| Compound | Symmetry | System | experiment | Method | Remark | Volume [Å³ per atom] |
|---|---|---|---|---|---|---|
| rock-salt GaN | Fm-3m | - | GaN (P63mc): volume 11.52 Å³/atom (diffraction) | DFT (PBE) | - | 9.8 |
| CdHgSSe | R3m | -1.5% uniaxial strain along [0001] | - | DFT (PBE) | - | 28.2 |
| rock salt HfN | - | - | volume 11.53 Å³/atom (diffraction) | revPBE | - | 11.8 |
| Sr3ReH7 | P63/mmc | -3% uniaxial strain along [0001] | - | DFT (PBEsol) | - | 14.8 |
| In6P2As3Sb | P3m1 | - | - | DFT (r2SCAN) | - | 23.1 |
| CrN | No. 187 | +1.2% biaxial strain in the (11-20) plane | unstrained CrN (Fm-3m): volume 8.92 Å³/atom (diffraction) | DFT (PBE) | - | 8.2 |
| LiFeS$_2$ | No. 12 | -1.5% biaxial strain in the (001) plane | - | DFT (PBEsol) | - | 13.5 |
| cubic perovskite LiBaH$_3$ | - | - | - | DFT (PBE) | - | 13.1 |
| Mo2SSe3 | P3m1 | - | - | PBE+D3(BJ) | - | 19.1 |
| ordered Zr$_{0.2}$Ti$_{0.8}$N | No. 87 | -1% biaxial strain in the (001) plane | - | GFN1-xTB (tight binding) | - | 9.2 |
| LiBiO$_3$ | No. 155 | - | - | DFT (PBEsol) | - | 11.9 |
| InGaN2 | I-42d | - | - | DFT (PBEsol) | - | 13.3 |
| CoNiCu$_2$ | No. 156 | -1.6% biaxial strain in the (0001) plane | - | PET-OMat-S (machine-learned potential) | - | 11.0 |
| stannite Cu$_2$MnSnS$_4$ | No. 121 | +0.75% uniaxial strain along [100] | - | MACE-MPA-0 (machine-learned potential) | - | 20.6 |
| Pt$_7$Au | No. 225 | - | - | r²SCAN+SOC | - | 15.5 |
| SrBiSi2 | P4/mmm | at 0.5 GPa | - | PBE+SOC | - | 25.1 |
| BaMnO6SrW | F-43m | at p = 8 GPa | - | DFT (PBEsol) | - | 11.9 |
| TiTaSi$_4$ | No. 22 | -1% biaxial strain in the (010) plane | - | PET-OMat-S (machine-learned potential) | - | 14.2 |
| SiO2 | P6422 | -2.4% biaxial strain in the (0001) plane | unstrained SiO2 (P6222): volume 13.23 Å³/atom (diffraction) | PET-OMAD-S (machine-learned potential) | - | 13.6 |
| PdIr | No. 166 | -2.4% biaxial strain in the (0001) plane | - | PET-OMat-S (machine-learned potential) | - | 14.4 |
| ZrSiTe | P4/nmm | - | volume 21.66 Å³/atom (295 K, diffraction) | DFT (LDA) | doubtful: it relaxed to a cell whose proportions differ from the given one's by over 8% | 20.8 |
| B3 ZnO | - | +1.5% biaxial strain in the (111) plane | unstrained ZnO (P63mc): volume 11.90 Å³/atom (298 K, diffraction) | PET-OMat-S (machine-learned potential) | - | 12.6 |
| CoNi3Ge2Si2 | Pm | - | - | DFT (r2SCAN) | - | 12.5 |
| cubic Laves phase MgZn$_2$ | - | -2% biaxial strain in the (001) plane | unstrained MgZn2 (P63/mmc): volume 16.23 Å³/atom (diffraction) | PET-OMAD-S (machine-learned potential) | - | 15.6 |
| Al$_3$GaP$_2$As$_2$ | No. 42 | - | - | DFT (PBE) | - | 22.2 |
| In5PAs4 | I-4 | +2% biaxial strain in the (001) plane | - | DFT (PBEsol) | - | 28.1 |
| CoNiGeSi | No. 25 | - | - | optB86b-vdW | doubtful: it relaxed to a cell whose proportions differ from the given one's by over 8% | 12.1 |
| Hg$_5$S$_3$SeTe | No. 44 | - | - | DFT (r2SCAN) | - | 28.6 |
| AgPO$_3$ | No. 160 | - | AgPO3 (P21/c): volume 13.24 Å³/atom (293 K, diffraction) | WC | - | 13.5 |
| InBiS$_2$ | No. 156 | at 4.5 GPa | - | rev-vdW-DF2 | - | 27.6 |
| HfGeSi4O12 | C2 | - | - | MACE-MPA-0+D3(BJ) (machine-learned potential) | - | 14.0 |
| TiSiO$_4$ | No. 5 | +1% biaxial strain in the (001) plane | - | MACE-MPA-0 (machine-learned potential) | - | 20.0 |